Computed values

rhombohedral Ba2BiSbO6 by DFT (r2SCAN) -> formation energy -2.2 eV per atom
HfInBiSe (space group #129) by r²SCAN+rVV10 -> net magnetic moment μ 0.0 Bohr magnetons per atom
Ca3N2 (space group #116) by DFT (r2SCAN) -> density 2.86 g/cm^3, energy of cohesion 3.74 eV per atom, electronic density of states at the Fermi level N(EF) 0.005 per eV per atom; vs experiment: Ca3N2 (β, pseudohexagonal): density 2.67 g/cm³ (theoretical density)
Ca2MnCuZn2Si2 (space group #59) by DFT (r2SCAN) -> density 4.26 g/cm^3, energy relative to the most stable decomposition products 28 meV/atom, energy of cohesion 3.35 eV per atom, electronic density of states at the Fermi level N(EF) 0.41 per eV per atom
RaCu2O3 (space group #141) by r²SCAN+U -> formation energy -1.4 eV per atom
Li13Mn4(PO4)3P4 (space group #121) by hybrid DFT (HSE06) -> largest local moment 4.20 Bohr magnetons, energy change from FM to the most stable non-FM ordering -347 meV per magnetic atom
(311)-oriented LiV3Se4 surface (space group #215) by DFT (r2SCAN) -> surface energy σ 0.5 J/m2
(010)-oriented Cd3InCr8AsS15 surface (space group #6) by DFT (r2SCAN) -> surface energy σ 0.9 J/m2
Ti7Mo3Te16 (space group #8) by DFT (r2SCAN) -> computed electronic band gap 0.0 eV
MnCo3Al2 (space group #123) by DFT (r2SCAN) -> bulk modulus 184 GPa
CaIn2O2 (space group #164) by DFT (r2SCAN) -> net magnetic moment μ 0.0 Bohr magnetons per atom
Ca2CuIn (space group #62) by PET-MAD, harmonic, on a structure that the potential relaxed and DFT didn't -> wavenumber of the lowest-lying q = 0 optical phonon computed with an ML potential (negative for an unstable mode) 53 cm⁻¹, maximum phonon frequency at Γ from a machine-learned interatomic potential (no NAC) 187 cm⁻¹, MLIP-predicted frequency of the softest cell-doubling mode (negative for an unstable mode) -36 cm⁻¹, largest imaginary phonon frequency from a machine-learning potential (given as negative, 0 if none) -36 cm⁻¹, upper limit of the phonon spectrum predicted by an ML potential 195 cm⁻¹
K3Na2Sr3Nb4Mo4O24 (space group #123) by DFT (r2SCAN) -> net magnetic moment μ 0.0 Bohr magnetons per atom
lautite (CuAsS) (space group #62) by DFT (r2SCAN) -> formation energy -0.2 eV per atom; vs experiment: formation enthalpy -64.11 kJ/mol, or -0.2215 eV/atom (298 K, EMF with Cu+ solid electrolyte)
LaHfSbO6 (space group #15) by r²SCAN+rVV10 -> volume 14 Å³ per atom
Ba2Si5N8 (space group #31) by diffusion Monte Carlo on cohesion (with LDA's fixed nodes) -> DMC cohesive energy 5.77 eV per atom